BaSi2 (barium silicide) (I4_1/amd, #141), (1 1 0) facet; DFT-r2SCAN; work function: 2.96 eV
MgCdSeS (Pca21); DFT-r2SCAN; net moment: 0.00 μB/atom
alpha-zinc diphosphide (P4_32_12, #96); DFT-HSE06; calculated least direct gap: 2.30 eV; density: 3.53 g/cm³; energy above competing phases: -116 meV/atom; vs measured: smallest direct gap 2.46 eV (at an unstated temperature), density 3.51 g/cm³ (tetragonal)
Sn3ZnZr5 (P6_3/mcm, #193); DFT-r2SCAN; net moment: 0.00 μB/atom
Ga8In7RuSb16 (I-42m, #121); r2SCAN+rVV10; energy of formation: -0.12 eV/atom
trigonal hafnium molybdate (P-31c, #163); r2SCAN+U; energy of formation: -2.45 eV/atom
Li3CeBi2 (P-3m1); r2SCAN+rVV10; volume: 23.8 Å³/atom; vs measured: volume 23.63 Å³/atom (200 K, diffraction)
(1 0 1)-oriented Ac7Rh5 surface (C2/m, #12); DFT-r2SCAN; surface energy: 0.70 J/m2
(20-21)-oriented Cs2Ge3O9Sn surface (P6_3/m, #176); DFT-r2SCAN (remark: may be polar); surface energy: 1.20 J/m2
(1 0 -1)-oriented As2Sb4Se3 surface (C2/m, #12); r2SCAN+rVV10; ionization energy: 4.75 eV
Au3Bi4Tm3 (I-43d, #220); DFT-r2SCAN; volume: 25.2 Å³/atom
LiInP2Se6 (C2); HSE06+D3; calculated least direct gap: 2.25 eV; calculated band gap with spin-orbit coupling: 2.11 eV; density: 4.80 g/cm³; energy above competing phases: -27 meV/atom
Te2Zr3 (I4/mmm, #139); r2SCAN+D4; barrier to sliding: 5.69 meV/Å²; barrier to sliding, at the harder gap if there are two: 5.69 meV/Å²
Al5Ba4 (P6_3/mmc, #194); DFT-r2SCAN (remark: the magnetic order is undecided); net moment: 0.09 μB/atom
Ba2Cu2Te5Th (C2/m, #12); the study of doping limits (r2SCAN+rVV10, against HSE06's band edges); p-type doping limit above the valence-band top: -0.18 eV; n-type doping limit below the conduction-band bottom: -0.097 eV
(0001)-oriented Au4CV2 surface (P-3m1, #164); DFT-r2SCAN; surface energy: 0.79 J/m2
Ta2NbPt3 (Pmma), (100) surface; DFT-r2SCAN (remark: on the NbPt side of (100), O next to Nb, H to Pt); energy of H2O's fragments side by side in r2SCAN: -2.10 eV
Ca2NiC (P-6m2); DFT-r2SCAN; volume: 17.9 Å³/atom
NO32Sn3Ti12 (C2, #5); r2SCANh; energy of formation: -2.79 eV/atom
ThIrPt2B (P4mm); DFT-r2SCAN; bulk modulus: 209 GPa
In2SnTe (I-42d, #122), Mg_In; r2SCAN+rVV10, against HSE06's band edges; defect's deepest level, from the nearer band edge: 0.05 eV; Mg's acceptor level above the valence-band top: 0.05 eV
Ni5Pt4 (I4/mmm), neutral Ni vacancy; DFT-r2SCAN; change of the net moment by a vacancy: -1.05 μB
Hf3SnN2 (P63/mmc), (20-21) surface; DFT-r2SCAN; surface energy: 1.63 J/m2
(1 0 2)-oriented ordered MgTe0.5Se0.5 surface (I-42d, #122); r2SCAN+rVV10; ionization energy: 6.13 eV